β-sodium disulfide (P6₃/mmc) / vdW-DF3-opt2 / volume: 21.7 Å³/atom; vs experiment: Na2S2 (R-3m): volume 26.23 Å³/atom (diffraction)
α-MnMoO4 (C2/m) / vdW-DF2 / volume: 15.1 Å³/atom; vs experiment: volume 14.23 Å³/atom (diffraction)
A15 triniobium tin (Pm3̄n) / revPBE / volume: 19.1 Å³/atom; vs experiment: volume 18.64 Å³/atom (diffraction)
tetragonal AlRe₂ (I4/mmm) / PBE+D3 / volume: 14.1 Å³/atom